DFT results

DFT-PBE gives CoIr2Si6 (Immm) a density of states within about 0.2 eV of the Fermi level of 0.354 states/eV per atom. DFT-r2SCAN gives tetragonal ZrCu (#129) a density of states within about 0.2 eV of the Fermi level of 0.568 states/eV per atom and a mean Fermi velocity of 5.033 10⁵ m/s. WC+SOC predicts that RuNi (P4/mmm) (+3% shear strain between [001] and [100]) has a density of states within about 0.2 eV of the Fermi level of 1.389 states/eV per atom and a mean Fermi velocity of 3.585 10⁵ m/s. r2SCAN+rVV10 predicts that manganese aluminum boride MAB phase (#65) has a density of states within about 0.2 eV of the Fermi level of 0.315 states/eV per atom, a spin polarisation near the Fermi level of 54.09 % and a largest spin moment on one atom of 0.518 μB. As measured, Mn2AlB2 (Cmmm) has an ordered moment of 0.71 μB (for Mn, at 1.6 K, by neutron diffraction). DFT-r2SCAN gives trigonal HfWN (#157) (ε_biax = +1.6% in the (11-20) plane) a density of states within about 0.2 eV of the Fermi level of 0.278 states/eV per atom and a mean in-plane stress, positive in tension of 7.963 GPa. DFT-PBEsol predicts that hexagonal TaNb2N3 (#187) (ε_biax = -3% in the (0001) plane) has a density of states within about 0.2 eV of the Fermi level of 0.085 states/eV per atom, an energy relative to the unstrained cell of 50.91 meV/atom and a mean in-plane stress, positive in tension of -26.55 GPa. DFT-PBE predicts that orthorhombic FeCoNi2 (#51) (ε_biax = -1.6% in the (001) plane) has a density of states within about 0.2 eV of the Fermi level of 0.683 states/eV per atom, a spin polarisation near the Fermi level of -49.70 % and a largest spin moment on one atom of 2.699 μB. PW91 gives cubic tungsten mononitride (#225) a density of states within about 0.2 eV of the Fermi level of 0.658 states/eV per atom and a mean Fermi velocity of 8.126 10⁵ m/s. DFT-PBEsol gives NbTi3Si4 (Pmmm) (+2.4% biaxial strain in the (001) plane, other dimensions held) a density of states within about 0.2 eV of the Fermi level of 0.636 states/eV per atom, an energy relative to the unstrained cell of 14.02 meV/atom and a mean in-plane stress, positive in tension of 6.405 GPa. DFT-PBE gives ZrTi3Si4 (Pmm2) (at 5 GPa) a density of states within about 0.2 eV of the Fermi level of 0.556 states/eV per atom. DFT-PBEsol gives β-Ni3Sb (#225) a density of states within about 0.2 eV of the Fermi level of 0.687 states/eV per atom and a mean Fermi velocity of 5.030 10⁵ m/s. DFT-PBE gives monoclinic TaNbCN (#6) (+3% uniaxial deformation along [100]) a density of states within about 0.2 eV of the Fermi level of 0.569 states/eV per atom, an energy relative to the unstrained cell of 3.331 meV/atom and a uniaxial stress, positive in tension of 2.836 GPa. DFT-PBE gives RuPdGe2 (P21) (+1.2% biaxial strain in the (001) plane) (remark: doubtful) a density of states within about 0.2 eV of the Fermi level of 0.201 states/eV per atom. DFT-PBE gives orthorhombic TiTaSiGe (#47) a density of states within about 0.2 eV of the Fermi level of 0.480 states/eV per atom. GFN1-xTB (tight binding) predicts that NbSi4C5 (P3m1) has a density of states within about 0.2 eV of the Fermi level of 0.435 states/eV per atom. LAK predicts that hexagonal Au3Ag3Sn2 (#187) (remark: doubtful) has a density of states within about 0.2 eV of the Fermi level of 0.221 states/eV per atom. DFT-PBE predicts that tetragonal WVO4 (#119) (lattice fixed to that of TiVO4) has a density of states within about 0.2 eV of the Fermi level of 0.529 states/eV per atom, a spin polarisation near the Fermi level of 70.03 % and a largest spin moment on one atom of 1.933 μB. BLYP gives tetragonal Sr2Ti2Bi2OF2 (#139) a density of states within about 0.2 eV of the Fermi level of 0.444 states/eV per atom. DFT-PBEsol gives CsCl-type iron monosilicide (remark: doubtful) a density of states within about 0.2 eV of the Fermi level of 0.217 states/eV per atom. DFT-PBEsol predicts that rhombohedral CdCoO2 (#166) (ε_biax = -3.6% in the (11-20) plane) has a density of states within about 0.2 eV of the Fermi level of 0.783 states/eV per atom, a mean Fermi velocity of 0.977 10⁵ m/s, a spin polarisation near the Fermi level of -95.94 %, a largest spin moment on one atom of 2.431 μB, an energy relative to the unstrained cell of 8.230 meV/atom and a mean in-plane stress, positive in tension of -4.051 GPa. vdW-DF-cx gives monoclinic TiTaGe2Si2 (#5) a density of states within about 0.2 eV of the Fermi level of 0.299 states/eV per atom. PBE+SOC gives cubic LiRuPb2 (#225) a density of states within about 0.2 eV of the Fermi level of 0.485 states/eV per atom and a mean Fermi velocity of 4.620 10⁵ m/s. DFT-PBEsol predicts that PtNi3Si4 (Amm2) has a density of states within about 0.2 eV of the Fermi level of 0.268 states/eV per atom. r2SCAN+rVV10 predicts that tetragonal tantalum digermanide (#139) has a density of states within about 0.2 eV of the Fermi level of 0.259 states/eV per atom and a mean Fermi velocity of 8.452 10⁵ m/s.